DFT results

When Hg2ZnS3 (C2) is calculated with PBE+D3(BJ), the atomic volume is 22 Å³/atom.
When beta1-Cu3Al (Fm-3m) is calculated with LDA, the atomic volume is 12 Å³/atom.
Measurements on BAs (F-43m) find a volume of 13.63 Å³/atom (diffraction). When c-boron arsenide is calculated with PET-OMAD-S (machine-learned potential), the atomic volume is 14 Å³/atom.
When HfNbGe4 (F222, No. 22) ((001) in-plane biaxial strain of -3%) is calculated with PET-MAD-S 1.6 (machine-learned potential), the atomic volume is 16 Å³/atom.
When IrCuAl2 (P4/mmm, No. 123) ((100) in-plane biaxial strain of -1%) is calculated with PBE, the atomic volume is 13 Å³/atom.
We ran PBE on ordered Ta0.5Nb0.5Sb (Cm, No. 8) and found that its atomic volume is 21 Å³/atom.
When LiInSeTe (I2_12_12_1, No. 24) ((001) in-plane biaxial strain of +1.5%) is calculated with MACE-MPA-0 (machine-learned potential), the atomic volume is 30 Å³/atom.
In the lab, MgO (Fm-3m) shows a volume of 9.34 Å³/atom (diffraction). When MgO (P63/mmc) is calculated with LDA, the atomic volume is 16 Å³/atom.
We ran PBE+D3(BJ) on AuSbPCl (P3m1, No. 156) and found that its atomic volume is 24 Å³/atom.
As measured, LiBeP (P4/nmm) has a volume of 13.15 Å³/atom (diffraction). When LiBeP (P4/nmm) is calculated with WC, the atomic volume is 13 Å³/atom.
When MnCO3 (R-3c) is measured, the volume is 10.29 Å³/atom (295 K, diffraction). When rhodochrosite (MnCO3) (R-3c) is calculated with r2SCAN (remark: not the ground state), the atomic volume is 10 Å³/atom.
Measurements on unstrained Nb2O5 (C2/c) find a volume of 11.91 Å³/atom (diffraction). When Nb2O5 (Pmmn) (-1% biaxial strain in the (010) plane) is calculated with PET-OMat-S (machine-learned potential), the atomic volume is 15 Å³/atom.
We ran GFN1-xTB (tight binding) on ordered Ga0.75Al0.25N (P3m1, No. 156) ([0001] axis strained uniaxially by +2%) and found that its atomic volume is 13 Å³/atom.
When Mg6S5Se (P3m1, No. 156) is calculated with PBEsol, the atomic volume is 23 Å³/atom.
We ran PET-MAD-S 1.6+D3(BJ) (machine-learned potential) on ordered In0.5Ga1.5O3 (R3, No. 146) and found that its atomic volume is 10 Å³/atom.
We ran r2SCAN+D4 on Al3BN4 (P-43m, No. 215) and found that its atomic volume is 9 Å³/atom.
When HfNiSi2 (Pmn2_1, No. 31) ([100] axis strained uniaxially by -1.5%) is calculated with PBE, the atomic volume is 14 Å³/atom.
Experiment gives AlN (P63mc) a volume of 10.43 Å³/atom (diffraction). When wurtzite AlN (P63mc) is calculated with PBEsol, the atomic volume is 11 Å³/atom.
When HgFI (P-4m2, No. 115) is calculated with PET-MAD-S 1.6+D3(BJ) (machine-learned potential), the atomic volume is 27 Å³/atom.
When Mg3PdNi8 (P-4m2, No. 115) is calculated with SevenNet-l3i5 (machine-learned potential), the atomic volume is 13 Å³/atom.
When Ga3Al2As2Sb3 (Cm, No. 8) is calculated with PBEsol, the atomic volume is 26 Å³/atom.
Experiment gives unstrained BN (P63/mmc) a volume of 9.04 Å³/atom (diffraction). When h-boron nitride ([0001] axis strained uniaxially by +2%) is calculated with r2SCAN+rVV10, the atomic volume is 9 Å³/atom.
Experimentally, MgSiO3 (Pnma) has a volume of 8.13 Å³/atom (diffraction). When magnesium metasilicate perovskite is calculated with LDA, the atomic volume is 8 Å³/atom.
When Hf3Ti2Ga3 (P6_3/mcm, No. 193) is calculated with r2SCAN, the atomic volume is 18 Å³/atom.